Calculations on In3P2As [Pm, #6] with GFN1-xTB (tight binding) yield a bulk modulus B0 of 62 GPa.
With GGA-PBEsol, we obtain for a (0001)-oriented surface of ilmenite-type CaSnO3 (t_film = 10.2 Å) an ionization potential of 4.4 eV. Experiment gives CaSnO3 (Pnma) an ionisation energy of 8.207 eV (film, 17 nm, in situ UPS).
With GGA-PBEsol, we obtain for Ta2VNb3C6 [C2/m, #12] an atomic volume of 11 Å³ per atom.
With rigid-ion Morse (force field), we obtain for a (100)-oriented surface of MgZn4O5 [I-4, #82] (t_film = 10.8 Å) a γ_surf of 2.0 J/m².
With GGA-PBE, we obtain for a (110)-oriented surface of Ge (4.1 Å film with H-terminated surfaces) a distance between the slab's top and bottom atomic planes, not counting H of 1.945 Å and a closest contact distance among atoms other than hydrogen of 2.454 Å.
With GGA-PBE, we obtain for LuFeVO4 [R3m] a mean density of states in a window of roughly ±0.4 eV centred on EF of 0.691 states/eV per atom, a degree of spin polarisation around EF of -24.07 % and a maximum local spin moment of 3.621 μ_B.
Calculations on a sheet of HgSnSe3 [P3m1] (1 layer) with PET-OMat-S (machine-learned potential) (remark: doubtful: it includes the strain energy of another functional's geometry) yield a formation energy per atom of -0.1 eV atom⁻¹.
With r²SCAN, we obtain for a two-dimensional crystal of HfSn2S5Se an ionization potential of 6.5 eV.
Calculations on a (110)-oriented surface of CdTe (t_film = 9.4 Å) with PBE0@PBE yield an ionization potential of 6.1 eV. Measurements on the (110) surface of CdTe (F-43m) find an ionisation energy of 5.8 eV ((110) face).
With SCAN, we obtain for a two-dimensional crystal of B2O3 [R-3c, #167] (4-layer-thick film) an ionization potential of 7.5 eV.
Calculations on Ga substituting for Mg (site 1 of 2) in Mg2SnGeO6 [R3] (1 in 8) with GGA-PBEsol yield a lattice parameter a of 5.141 Å, a lattice parameter c of 13.77 Å, an average distance from the impurity site to the 6 nearest atoms of 2.017 Å and a volumetric strain based on volume per atom of 1.335 %.
Calculations on Mg3Zn2O5 [C2/m, #12] with SevenNet-0 (machine-learned potential) (remark: without LO-TO splitting) yield a highest phonon wavenumber at q = 0 (without LO–TO splitting) of 551 cm⁻¹.
Calculations on NaBaP [P-62m] with GGA-PBEsol yield a formation energy per atom of -0.8 eV atom⁻¹.
Calculations on As substituting for Se (site 1 of 2) in gamma-GaSe [R3m] (under -1% of biaxial strain in the (0001) plane, 1 in 14) with PBE+D3(BJ) yield a ΔE_sub of 1.5 eV.
With Buckingham (force field), we obtain for TiO2 [Pnma, #62] (remark: doubtful: it relaxed to a cell whose proportions differ from the given one's by over 8%) an atomic volume of 17 Å³ per atom. Experimentally, TiO2 (P42/mnm) has a volume of 10.41 Å³/atom (diffraction).
Calculations on indium-site gallium (next to 10 Au and 2 Ni) in Ni5Au7AgIn3 [Amm2, #38] (1 of 6 replaced) with GGA-PBEsol yield a ΔE_sub of 0.0 eV.
Calculations on a neutral Sb vacancy in AlSb [F-43m] (32-atom cell, Sb-rich) with GGA-PBE yield an E_f of 3.7 eV.
Calculations on a (10-10)-oriented surface of Zr3Ru3VSi2 [P-62m, #189] (t_film = 5.7 Å) with GGA-PBE yield an avg. NN distance rNN of 2.589 Å, a z_max − z_min of the slab's atomic positions of 4.582 Å and a min. internuclear distance of 2.497 Å.
With r2SCAN+rVV10, we obtain for the (100) surface of Ni2PI [Pmn21] (5.2 Å film) a computed energy band gap of 0.0 eV.
Calculations on 2H-WSSe with PET-MAD-S 1.6+D3(BJ) (machine-learned potential) yield a formation energy per atom of -0.8 eV atom⁻¹.
With PBE+D3(BJ), we obtain for a two-dimensional crystal of AsSbSTe2 [R3m, #160] (1-layer) an avg. NN distance rNN of 2.827 Å, a height difference Δz between the highest and lowest atoms of 6.622 Å and a lattice parameter a of 3.998 Å.
With PBE0, we obtain for indium-site germanium in InGaAlP3 [P3m1, #156] (1 of 4 replaced) (remark: doubtful) a total magnetic moment per cell of 0.490 μ_B and a maximum local spin moment of 0.026 μ_B.
Calculations on a (100)-oriented surface of MgZn [Pmmn, #59] (t_film = 6.2 Å) with GGA-PBEsol yield an electron work function of 2.7 eV.
With GGA-PBEsol, we obtain for Ga substituting for Cd in CdPtF6 [R-3] (1 in 4) a maximum local spin moment of 0.685 μ_B.
Calculations on a (100)-oriented surface of GeSi3 [P2/m, #10] (12.8 Å film with H-terminated surfaces) with GGA-PBE yield a surface energy γ relative to the bulk crystal and gas-phase H2 of 0.189 J/m².
Calculations on a (100)-oriented surface of Nb2C [Pnma, #62] (t_film = 16.3 Å) with r²SCAN yield an avg. NN distance rNN of 2.157 Å, a z_max − z_min of the slab's atomic positions of 15.01 Å and a min. internuclear distance of 2.087 Å.
Calculations on In2AsP [P-4m2, #115] with GFN1-xTB (tight binding) yield an atomic volume of 27 Å³ per atom.
With r²SCAN, we obtain for a (11-20)-oriented surface of Al5P2As3 [R3m, #160] (t_film = 5.9 Å) an ionization potential of 5.6 eV.
With MACE-MPA-0 (machine-learned potential), we obtain for BeZnO2 [Cm, #8] an energy of mixing ΔE_mix (reference states: BeO and ZnO, both in space group P63mc) of 45.11 meV atom⁻¹.
With rSCAN, we obtain for Ti2FeCoO6 [R3, #146] a maximum local spin moment of 3.817 μ_B.
With GGA-PBEsol, we obtain for rock-salt NiO (remark: not the ground state) a lattice parameter a of 4.117 Å, a mass density of 7.108 g/cc, an avg. NN distance rNN of 2.059 Å and a min. internuclear distance of 2.059 Å. Measurements on it find a = 4.195 Å (α, NaCl type) and a density of 6.67 g/cm³ (bunsenite).
With HSE06@PBE, we obtain for a neutral Te-on-S antisite in Zn4SSeTe2 [P-42m] (32-atom cell) a computed max. energy gap near EF of 1.918 eV and a computed HOMO-LUMO gap of 1.918 eV.